AgAl (P-3m1, No. 164)
functional: PBEsol
mean Fermi speed: 8.559 10⁵ m/s
intraband plasma frequency ω_p (isotropic average): 6.679 eV
in-plane Drude plasma frequency: 7.056 eV
c-axis Drude plasma frequency: 5.852 eV
orientationally averaged ρλ figure of merit: 11.76 10⁻¹⁶ Ω m²
ρλ perpendicular to the c-axis: 10.36 10⁻¹⁶ Ω m²

HfRuN (P3m1, No. 156)
functional: PBE
electronic density of states near the Fermi level (within about 0.2 eV): 0.672 states/eV per atom
mean Fermi speed: 3.715 10⁵ m/s

gold (Au)
functional: PBEsol
atomic volume: 17 A^3/atom
measured: volume 16.88 Å³/atom (293 K, diffraction)

Ti2NbC2N (I4mm)
functional: LDA
atomic volume: 10 A^3/atom

zinc-blende beryllium monosulfide, uniaxially strained by +1% along [110]
functional: HSE06@PBE
calculated smallest direct gap: 6.772 eV

δ-AuSn, under biaxial strain of -0.8% in the (11-20) plane
functional: PBEsol
cell parameter a: 4.320 Å
lattice parameter c: 5.490 Å
ρ: 11.71 g cm⁻³
nearest-neighbor distance averaged over all atoms: 2.799 Å
shortest center-to-vertex distance in the Au coordination polyhedron: 2.745 Å
longest Au–X distance (X = first-shell neighbor): 2.859 Å
measured: unstrained AuSn (NiAs type, P63/mmc): density 11.6 g/cm³; unstrained AuSn (hP4, P63/mmc): a = 4.322, c = 5.523 Å

molybdenum (Mo)
functional: PBE
electronic density of states near the Fermi level (within about 0.2 eV): 0.631 states/eV per atom
mean Fermi speed: 7.776 10⁵ m/s

B11 ZrAg
functional: PBEsol
cell parameter a: 3.445 Å
lattice parameter c: 6.530 Å
ρ: 8.532 g cm⁻³
nearest-neighbor distance averaged over all atoms: 2.877 Å
measured: a = 3.468, c = 6.603 Å (diffraction)